Simulation summary

Q: What does r2SCAN+U+rVV10 give for manganese(II) oxide (MnO) [P6₃/mmc]?
A: The volume is 10.9 Å³ per atom.
In experiments on MnO (Fm-3m), the volume is 10.99 Å³/atom (diffraction).